Calculated properties

Ni5V (C2/m) / PET-OMat-S (machine-learned potential) / volume per atom 11.0 Å3/atom
MgAlGaO4 (Imma) / DFT-r2SCAN / volume per atom 9.6 Å3/atom
AsKP2Zn4 (P4/mmm) / DFT-PBEsol / volume per atom 20.1 Å3/atom
TaW3 (P4/mmm) / DFT-PBEsol / volume per atom 16.1 Å3/atom
PbSiS4 (I-4) / optB88-vdW (remark: doubtful: it relaxed to a cell whose proportions differ from the given one's by over 8%) / volume per atom 25.8 Å3/atom
HgTe (F-43m) / DFT-PBEsol / volume per atom 34.5 Å3/atom [experiment: volume = 33.70 Å³/atom (diffraction)]
Nb2AuC (R3m) / DFT-r2SCAN / volume per atom 15.0 Å3/atom
KTlSSe (I212121) / DFT-PBEsol / volume per atom 31.4 Å3/atom
CdMgSTe (P3m1) / SevenNet-l3i5 (machine-learned potential) / volume per atom 29.9 Å3/atom
GeO8Si2Ti (Immm), +1.6% isotropic strain within the (001) plane / DFT-r2SCAN / volume per atom 9.1 Å3/atom
In2Li2Se3Te (C2) / DFT-PBEsol / volume per atom 27.3 Å3/atom
Fe5Si (C2/m) / DFT-r2SCAN (remark: doubtful) / volume per atom 11.5 Å3/atom